compound	symmetry	system	measured	method	result
K4CrPtF12	R-3m	(0001) in-plane biaxial strain of +0.5%	-	DFT (PBE)	a-axis length 6.017 angstrom; lattice constant c 29.23 angstrom; theoretical density 3.431 g/cm³; mean nearest-neighbour (NN) spacing 2.143 angstrom; shortest bond length from F to its first coordination sphere 1.844 angstrom; longest F–neighbour distance in the first coordination sphere 1.963 angstrom
LiScS2	R-3m	-2% biaxial strain in the (0001) plane	unstrained LiScS2 (α-NaFeO2 type, R-3m): a = 3.687, c = 18.318 Å	DFT (PBEsol)	a-axis length 3.573 angstrom; lattice constant c 18.20 angstrom; theoretical density 2.872 g/cm³; mean nearest-neighbour (NN) spacing 2.550 angstrom; shortest bond length from Li to its first coordination sphere 2.582 angstrom; longest Li–neighbour distance in the first coordination sphere 2.582 angstrom
NbSeTe	P3m1	(0001) in-plane biaxial strain of -3.6%	-	PBE+D3(BJ)	a-axis length 3.395 angstrom; lattice constant c 26.48 angstrom; theoretical density 7.524 g/cm³; mean nearest-neighbour (NN) spacing 2.659 angstrom; shortest bond length from Se to its first coordination sphere 2.573 angstrom; longest Se–neighbour distance in the first coordination sphere 2.596 angstrom
MoNi	P4/mmm	-	-	DFT (r2SCAN)	a-axis length 2.622 angstrom; lattice constant c 3.761 angstrom; theoretical density 9.929 g/cm³; mean nearest-neighbour (NN) spacing 2.622 angstrom; shortest bond length from Ni to its first coordination sphere 2.622 angstrom; longest Ni–neighbour distance in the first coordination sphere 2.641 angstrom
zirconium germanate	I-4m2	6 GPa	-	DFT (PBEsol)	a-axis length 3.782 angstrom; lattice constant c 10.13 angstrom; theoretical density 5.222 g/cm³; mean nearest-neighbour (NN) spacing 1.911 angstrom; shortest bond length from O to its first coordination sphere 1.871 angstrom; longest O–neighbour distance in the first coordination sphere 2.417 angstrom
tetragonal BaTiO3	P4mm	-1% biaxial strain in the (110) plane	unstrained BaTiO3 (tetragonal perovskite, P4mm): a = 3.994 Å (300 K, powder XRD); unstrained BaTiO3 (tetragonal, P4mm): density = 5.9988 g/cm³ (single crystal, 298 K)	DFT (PBEsol)	a-axis length 3.960 angstrom; lattice constant c 4.008 angstrom; theoretical density 6.162 g/cm³; mean nearest-neighbour (NN) spacing 2.096 angstrom; shortest bond length from Ba to its first coordination sphere 2.779 angstrom; longest Ba–neighbour distance in the first coordination sphere 2.856 angstrom
willemite-II silicon nitride	I-43d	-	Si3N4 (β, P63/m): density = 3.1 g/cm³ (ceramic, hot-pressed)	DFT (PBEsol)	a-axis length 6.455 angstrom; theoretical density 3.465 g/cm³; mean nearest-neighbour (NN) spacing 1.747 angstrom; shortest bond length from N to its first coordination sphere 1.747 angstrom; longest N–neighbour distance in the first coordination sphere 1.747 angstrom
MoCrAl	I4mm	-	-	DFT (PBEsol)	a-axis length 3.067 angstrom; lattice constant c 8.797 angstrom; theoretical density 7.021 g/cm³; mean nearest-neighbour (NN) spacing 2.545 angstrom
TiSn2S3Se3	P3m1	-	-	PBE+D3(BJ)	a-axis length 3.659 angstrom; lattice constant c 17.60 angstrom; theoretical density 5.032 g/cm³; mean nearest-neighbour (NN) spacing 2.578 angstrom
antifluorite Li2Se	Fm-3m	-	a = 6.01 Å (cF12), density = 2.91 g/cm³	DFT (PBE)	a-axis length 6.005 angstrom; theoretical density 2.848 g/cm³; mean nearest-neighbour (NN) spacing 2.600 angstrom
Li2PbPBi	P4mm	-	-	DFT (PBEsol)	a-axis length 3.742 angstrom; lattice constant c 8.518 angstrom; theoretical density 6.420 g/cm³; mean nearest-neighbour (NN) spacing 2.658 angstrom
B2 lithium auride	-	-	-	DFT (PBEsol)	a-axis length 3.087 angstrom; theoretical density 11.51 g/cm³; mean nearest-neighbour (NN) spacing 2.673 angstrom; shortest bond length from Li to its first coordination sphere 2.673 angstrom; longest Li–neighbour distance in the first coordination sphere 2.673 angstrom
La3Co5HfO14	P1	-	-	PBE+U	a-axis length 5.212 angstrom; unit cell dimension b 8.231 angstrom; lattice constant c 8.268 angstrom
Pb2Si4C3Ge3	P3m1	at 0.5 GPa	-	rev-vdW-DF2	a-axis length 3.410 angstrom; lattice constant c 21.30 angstrom; theoretical density 6.041 g/cm³; mean nearest-neighbour (NN) spacing 2.150 angstrom; shortest bond length from Ge to its first coordination sphere 2.294 angstrom; longest Ge–neighbour distance in the first coordination sphere 2.794 angstrom
TbMo2Fe10	Immm	-	-	DFT (PBE)	a-axis length 4.717 angstrom; unit cell dimension b 8.520 angstrom; lattice constant c 8.582 angstrom
InAlO3	R32	R32-ordered, unlike-pair fraction 75%	-	DFT (PBE)	a-axis length 5.238 angstrom; lattice constant c 13.76 angstrom; theoretical density 5.784 g/cm³; mean nearest-neighbour (NN) spacing 1.991 angstrom